DFT results

Compound  Symmetry  Case  experiment  Theory  Remark  Highest phonon wavenumber at q = 0 (without LO–TO splitting) [cm⁻¹]
rhombohedral tungsten disulphide  -  at p = 4.5 GPa  WS2 (P63/mmc) at ambient pressure: highest zone-centre phonon 438.3 cm⁻¹ (powder, 300 K, infrared reflectance)  PBE+D3(BJ)  without LO-TO splitting  441
cubic diamond (carbon)  -  (001) biaxial strain, ε_∥ = +3.6%, ε_⊥ = 0  unstrained C (diamond, Fd-3m): highest zone-centre phonon 1333 cm⁻¹ (single crystal, confocal micro-Raman)  DFT-PBEsol  without LO-TO splitting  1238
HfTiO4  P4/mmm  on the lattice of HfZrO4  -  DFT-r2SCAN  without LO-TO splitting  645
dhcp Al  P63/mmc  +2% biaxial strain in the (0001) plane  -  PET-OMat-S (machine-learned potential)  without LO-TO splitting  300
zirconium orthosilicate (ZrSiO4)  Cmmm  at the lattice parameters of GeSiO4  unstrained ZrSiO4 (zircon, tetragonal, I41/amd): highest zone-centre phonon 1008 cm⁻¹ (Raman spectroscopy)  rigid-ion Morse (force field)  without LO-TO splitting  1282
AlZn  P-6m2  -  -  PET-MAD-S 1.6 (machine-learned potential)  without LO-TO splitting  237
GaAlPSb  P3m1  +3.38% shear deformation between [1-100] and [0001]  -  DFT-PBEsol  without LO-TO splitting  416
Al2NP  P-4m2  -  -  DFT-PBE  without LO-TO splitting  590
NbReS4  P-6m2  -  -  PBE+D3(BJ)  without LO-TO splitting  417
Ga2PAs  Pmn21  under biaxial strain of +2% in the (001) plane  -  MACE-MPA-0 (machine-learned potential)  without LO-TO splitting  336
In2GaAlO6  R3  -  -  SevenNet-l3i5 (machine-learned potential)  without LO-TO splitting  638
Sb2Te3  R-3m  -1% biaxial strain in the (0001) plane  unstrained Sb2Te3 (R-3m): highest zone-centre phonon 166.4 cm⁻¹ (Raman)  PBE+D3(BJ)  without LO-TO splitting  172
Ge6SSe3Te2  C2/m  -  -  PET-OMat-S (machine-learned potential)  without LO-TO splitting  182
In3I2Br  P-6m2  -  -  DFT (LDA)  without LO-TO splitting  112
SrVPb2  I4/mmm  -  -  DFT-PBEsol  without LO-TO splitting  209
SbOBr  Pnma  -  -  PET-OMat-S+D3(BJ) (machine-learned potential)  without LO-TO splitting  527
SrSnO2  P4mm  -  -  rev-vdW-DF2  without LO-TO splitting  363
BaPbSn2O6  Cm  -  -  DFT-PBEsol  doubtful: it relaxed to a cell whose proportions differ from the given one's by over 8%; without LO-TO splitting  690
CdHgZnTe3  Cm  -  -  MACE-MPA-0+D3(BJ) (machine-learned potential)  without LO-TO splitting  175
alpha-Ta2C  P-3m1  +2.4% biaxial strain in the (0001) plane  -  DFT (LDA)  without LO-TO splitting  650
TaMoN2  P-3m1  -  -  PET-OMAD-S (machine-learned potential)  without LO-TO splitting  554
L12 HfRh3  -  (001) biaxial strain, ε_∥ = -3.6%, ε_⊥ = 0  -  rev-vdW-DF2  without LO-TO splitting  247
Hf2Ga6C  Fm-3m  -  -  DFT-PBEsol  without LO-TO splitting  273
Mg3ZnO4  Cmmm  -2.4% uniaxial strain along [010], other dimensions held  -  DFT-PBEsol  without LO-TO splitting  568
hcp Cu  P63/mmc  +2.4% biaxial strain in the (11-20) plane  -  ADP (force field)  without LO-TO splitting  235
SiSn  Pmma  uniaxially strained by -2% along [010]  -  MACE-MPA-0 (machine-learned potential)  without LO-TO splitting  379
InAlP2  P-4m2  -  -  PET-MAD-S 1.6 (machine-learned potential)  without LO-TO splitting  407
ZrMoN2  P-6  -  -  SevenNet-l3i5 (machine-learned potential)  without LO-TO splitting  652
BaSc2ZrO6  R32  -  -  PBE+U+D3(BJ)-ATM  without LO-TO splitting  716
GeSi3  P3m1  under biaxial strain of +1% in the (10-10) plane  Si0.75Ge0.25 (diamond-type random alloy, Fd-3m): highest zone-centre phonon 502 cm⁻¹ (film, 300 K, Raman scattering)  SevenNet-0 (machine-learned potential)  without LO-TO splitting  390
B1 potassium fluoride  -  uniaxially strained by -2% along [001]  unstrained KF (Fm-3m): highest zone-centre phonon 185.8 cm⁻¹  DFT-PBEsol  without LO-TO splitting  217
HgGaTe2  R-3m  -  -  DFT-PBEsol  without LO-TO splitting  146